Simulation summary

Formula, Space group, Case, Theory, Cell volume per atom [Å³/atom], lab value
HfNiSi2, Pmn21, +1% biaxial strain in the (001) plane, WC, 14.1, -
ordered Ga0.5Al0.5As, P3m1, -, DFT (PBE), 23.7, -
GeSi3Sn2, Imm2, -, GFN1-xTB (tight binding), 25.6, -
MgO2Sn, Pmm2, "Pmm2 ordering, 67% unlike pairs", r²SCAN+D3(BJ), 16.5, -
Mo2N4WZr, P2/m, -1.5% uniaxial strain parallel to [010], PET-MAD-S 1.6 (machine-learned potential), 10.5, -
Heusler Co2SiV, -, -, DFT (PBE), 11.4, -
C2HfNb, P4/mmm, (100)-plane biaxial strain: -1.6%, DFT (PBE), 11.6, -
t-Te, -, -1.2% uniaxial strain parallel to [1-100], DFT (PBEsol), 31.5, unstrained Te (P3221): volume = 33.77 Å³/atom (diffraction)
perovskite CdCsF3, -, -, DFT-LDA, 16.8, -
Mg5S4Se, I4/mmm, -, DFT (PBE), 18.9, -
hexagonal B2V, -, -, DFT (PBEsol), 7.7, "volume = 7.93 Å³/atom (295 K, diffraction)"
AlCHfNb, P-3m1, -, DFT (PBE), 15.7, -
NaAgH2O2, Pm, -, SevenNet-l3i5 (machine-learned potential), 11.6, -
fcc Rh, -, P = 6 GPa, DFT-LDA, 13.0, Rh (Fm-3m) at ambient pressure: volume = 13.75 Å³/atom (diffraction)
BiCuFN, R3m, -, DFT-LDA, 13.7, -
GaO4V2, Fd-3m, (110)-plane biaxial strain: +2%, PET-MAD-S 1.6 (machine-learned potential), 10.2, -
CuPt-ordered InAs0.5Sb0.5, -, -, DFT (PBEsol), 31.4, -
ordered ReSe0.25Te1.75, P3m1, -, rev-vdW-DF2, 25.3, -
Ba2LaTaO6, Fm-3m, -, PET-MAD-S 1.6 (machine-learned potential), 16.4, -
ordered AlSb0.25As0.75, P-43m, (001)-plane biaxial strain: +2.25%, PET-MAD-S 1.6 (machine-learned potential), 25.1, -
HfMo2N3, C2/m, -0.8% uniaxial strain parallel to [010], DFT (PBE), 10.6, -
NbO6Sr2Ti, P4/mmm, (001)-plane biaxial strain: +3%, DFT (PBE), 13.4, -
F4LiSc, R-3m, P = 7.5 GPa, PET-OMat-S (machine-learned potential), 10.4, -
alpha-CdO4S, -, -4.5% uniaxial strain parallel to [001], DFT (PBE), 12.7, unstrained CdO4S (Pmn21): volume = 12.12 Å³/atom (diffraction)